GePb9 (space group #160)
functional: r2SCAN
formation enthalpy: 0.19 eV/atom

Rb2NbSeBr3Cl2 (space group #42)
functional: r2SCAN
crystallographic density D_x: 3.787 g/cm³
average nearest-neighbour interatomic distance: 2.749 Å
cell parameter a: 10.18 Å
lattice parameter b: 10.47 Å
cell parameter along the c axis: 10.75 Å
mean nearest-neighbor distance d_NN(Cl): 2.399 Å

Al2IBr (space group C2/m), on the lattice of Ga2IBr
functional: r2SCAN+D3(BJ)
remark: without LO-TO splitting
ω_max(Γ): 539 cm^-1

MoRh6Al (space group #123)
functional: r2SCAN
ab-plane electron-phonon resistivity at 300 K: 13.22 micro-ohm cm
e-ph resistivity at 300 K (I ∥ c): 15.64 micro-ohm cm
electron-phonon coupling constant λ: 0.354
electron mean free path at 300 K: 7.253 nm

Ga5Al2P3Sb4 (space group #160), +1.5% biaxial strain in the (0001) plane
functional: PBEsol
energy difference ΔE with respect to the unstrained lattice: 4.603 meV atom⁻¹
half-trace of the in-plane stress tensor (compression negative): 1.927 GPa

RbBrCl2 (space group #166)
functional: LDA
incompressibility: 22 GPa

GaAl2N3 (space group #71), -2.4% uniaxial strain along [010]
functional: r2SCAN
computed E_g^dir: 3.499 eV
lab value: GaAl2N3 (alloy, P63mc): band gap = 4.87 eV (film, optical transmittance and reflectance)

NaTlSe2 (space group P-6m2)
functional: WC
remark: without LO-TO splitting
ω_max(Γ): 182 cm^-1

SiGe4C (space group #156), +1.5% uniaxial strain along [1-100]
functional: HSE06
lowest Γ-point phonon frequency excluding acoustic modes (imaginary reported as negative): 68.74 cm^-1

CsAg3Se2 (space group #164)
functional: PET-MAD-S 1.6 (machine-learned potential)
remark: doubtful: it relaxed to a cell whose proportions differ from the given one's by over 8%; without LO-TO splitting
ω_max(Γ): 247 cm^-1

Ru3Pt2Ni (space group P4/mmm), +1.5% biaxial strain in the (100) plane, other dimensions held
functional: r2SCAN
electronic DOS in a window of about ±0.2 eV centered on the Fermi energy: 1.262 states/eV per atom
energy difference ΔE with respect to the unstrained lattice: 12.42 meV atom⁻¹
half-trace of the in-plane stress tensor (compression negative): 9.261 GPa

AgAu2TeSe3I (space group #8)
functional: RS-DDH
computed E_gap: 1.33 eV

Mg6SSe2Te3 (space group #6)
functional: r2SCAN
formation enthalpy: -1.27 eV/atom

Hf2RhGa (space group #123)
functional: r2SCAN
crystallographic density D_x: 12.44 g/cm³
average nearest-neighbour interatomic distance: 2.837 Å
cell parameter a: 3.380 Å
cell parameter along the c axis: 6.192 Å
average distance from the Ga site to its 14 nearest neighbors: 3.047 Å

ZrSe2Br2 (space group #12)
functional: HSE06+D3
cell parameter a: 6.784 Å
lattice parameter b: 12.43 Å
cell parameter along the c axis: 7.224 Å
crystallographic density D_x: 4.781 g/cm³
average nearest-neighbour interatomic distance: 2.553 Å
angle between the a and c axes of the conventional cell: 111.2 degrees

BCT-zinc(II) oxide, +2.4% uniaxial strain along [001]
functional: HSE06
computed E_g^dir: 2.405 eV
lab value: unstrained ZnO (wurtzite, P63mc): band gap = 3.35 eV (300 K, direct)